Calculated properties

Within HISS, the (100) surface of Na2MgSnSe4 (space group I-4) (6.9 Å film) is found to have a computed direct gap E_g,dir of 3.145 eV.
Within HSE06, a (11-20) slab of Be1 Cd2 S4 Zn1 (space group R3m, #160) (5.8 Å thick film) is found to have a computed direct gap E_g,dir of 3.182 eV.
Within r²SCAN, a (110) slab of Al1 Bi2 Ga1 (space group I-42d, #122) (9.0 Å thick film) is found to have a computed direct gap E_g,dir of 0.682 eV.
Within HSE03, a (11-20) slab of Cd1 In1 P1 S1 (space group R3m, #160) (6.2 Å thick film) is found to have a computed direct gap E_g,dir of 2.018 eV.
Within PBEsol, a (100) slab of In2 Sb4 Sn1 Zn1 (space group I-42m, #121) (12.8 Å thick film) is found to have a computed direct gap E_g,dir of 0.431 eV.
Within HSE06+D3, a free-standing 2D crystal of Re1 S1 Te1 (space group P-1, #2) (layer count 3) is found to have a computed direct gap E_g,dir of 1.556 eV.
Within HSE06, a (110) slab of Cu2 Mg1 S2 Se2 Si1 (space group Fmm2, #42) (5.5 Å thick film) is found to have a computed direct gap E_g,dir of 2.812 eV.
A (100) slab of F4 Tl2 Zn1 (space group I4/mmm, #139) (4.1 Å thick film) was studied in HISS, where its computed direct gap E_g,dir equals 6.180 eV.
Within MVS, a (11-20) slab of As2 B4 P1 Sb1 (space group R3m, #160) (8.5 Å thick film) (remark: doubtful) is found to have a computed direct gap E_g,dir of 0.895 eV.
Within HISS+SOC, Sr2OTe (space group Cmcm) is found to have a computed direct gap E_g,dir of 2.544 eV.
A free-standing 2D crystal of ZrSe3 (zirconium triselenide) (space group P21/m, #11) (layer number N = 1) was studied in LDA, where its computed direct gap E_g,dir equals 0.509 eV.
A (110) thin film of Cu1 Sc1 Se2 (thickness t ≈ 11 Å (ordered-cell indices)) was studied in r²SCAN, where its computed direct gap E_g,dir equals 1.395 eV.
The (100) surface of K2PtAs2 (space group Cmcm) (6.3 Å film) was studied in r²SCAN, where its computed direct gap E_g,dir equals 0.393 eV.
The (100) surface of K3InBr4 (space group I4/mmm) (9.8 Å film) was studied in HSE03, where its computed direct gap E_g,dir equals 3.292 eV.
A (100) slab of cristobalite-type germanium dioxide (space group P41212, #92) (7.5 Å thick film) was studied in PBEsol, where its computed direct gap E_g,dir equals 2.687 eV. Experimentally, bulk GeO2 (rutile, P42/mnm) has a band gap of 4.68 eV (10 K, optical absorption).
S3 Se1 Sn1 Ti1 (space group Pm, #6) was studied in HISS (remark: doubtful: the step to a band edge, which was taken from another method's bands, may not hold here), where its computed direct gap E_g,dir equals 1.537 eV.